Calculated properties

Within r²SCAN, O6Pb2SnTi in P4/mmm is found to have a computed E_g (direct) of 2.196 eV.
BaCaYBiO6 in F-43m (on the lattice of BaCaYNbO6) was studied in PBE0@PBE, where its computed E_g (direct) equals 5.005 eV.
In the lab, unstrained O2Ti (rutile, P42/mnm) shows a smallest direct gap of 3.2 eV. Within LDA, rutile (O2Ti) (ε_biax = +1% in the (001) plane, all other strains zero) is found to have a computed E_g (direct) of 1.814 eV.
Measurements on Zn2NBr (Pna21) find a band gap of 3.28 eV. Zn2NBr in P3m1 was studied in HSE, where its computed E_g (direct) equals 1.196 eV.
As measured, N4Si3 (γ, spinel, Fd-3m) at ambient pressure has a band gap of 5.05 eV. N4Si3 in P63/m (p = 15 GPa, P63 before relaxation) was studied in LDA, where its computed E_g (direct) equals 4.579 eV.
Br5CdClCs2Sn in Amm2 (at 6 GPa) was studied in HSE06@PBE, where its computed E_g (direct) equals 1.764 eV.
Ba2HfO6Zr in P4/mmm was studied in GGA-PBEsol, where its computed E_g (direct) equals 3.425 eV.
A two-dimensional structure of Cu2MoS4 was studied in HSEsol, where its computed E_g (direct) equals 2.628 eV.
Experimentally, In0.75Ga0.25P (P63mc) has a band gap of 1.6 eV (nanostructure, 10 K, photoluminescence assigned to band-to-band emission). Within GGA-PBE, GaIn3P4 in P-43m is found to have a computed E_g (direct) of 0.619 eV.
AsBaFZn in P4/nmm was studied in GW (G₀W₀@PBEsol), where its computed E_g (direct) equals 0.883 eV.
Si5GeN8 in Cc (-1% biaxial strain in the (001) plane) was studied in GFN1-xTB (tight binding), where its computed E_g (direct) equals 4.306 eV.
Within HSE06@PBE, Cd2P2O7 in C2/m (at 3 GPa) is found to have a computed E_g (direct) of 5.666 eV.
Zn3S2Se in P3m1 was studied in GW (G₀W₀@LDA), where its computed E_g (direct) equals 2.352 eV.
InN3ScY in C2/m (at 4 GPa) was studied in LDA, where its computed E_g (direct) equals 1.442 eV.
Al7InN8 in P4/mmm ((001) in-plane biaxial strain of +1%) was studied in r²SCAN, where its computed E_g (direct) equals 4.129 eV.
Within PBE+D3(BJ), Ga2SSe in R3m (at 6 GPa) is found to have a computed E_g (direct) of 1.231 eV.
Experiment gives unstrained GaN (cubic, F-43m) a band gap of 3.3 eV. zinc blende GaN in F-43m (uniaxially strained by +3% along [111], zero transverse strain) was studied in HSE06@PBE, where its computed E_g (direct) equals 2.442 eV.
In2GaAlO6 in Cm was studied in HSE, where its computed E_g (direct) equals 3.349 eV.
delafossite AgAlO2 in R-3m was studied in LDA, where its computed E_g (direct) equals 2.752 eV.
Experiment gives unstrained BaO3Ti (tetragonal, P4mm) a smallest direct gap of 3.13 eV (single crystal, 298 K, from k^2 extrapolation, optical absorption edge). BaO3Ti in Amm2 ((010) in-plane biaxial strain of +1%) was studied in HSE, where its computed E_g (direct) equals 4.019 eV.
Within RPBE, HfO4Ti in Pmn21 is found to have a computed E_g (direct) of 3.556 eV.
Measurements on unstrained Cs2O (R-3m) find a smallest direct gap of 2.2 eV (powder, 4.2 K, optical absorption). Cs2O in R-3m ((0001) in-plane biaxial strain of -2%) was studied in HSE06@PBE, where its computed E_g (direct) equals 2.366 eV.
When I2Pb (P-3m1) is measured, the band gap is 2.32 eV (298 K, direct). Within HSE06@PBE, 2H-I2Pb in P-3m1 is found to have a computed E_g (direct) of 2.792 eV.
InO4V in Cmmm was studied in GW (G₀W₀@PBE), where its computed E_g (direct) equals 1.486 eV.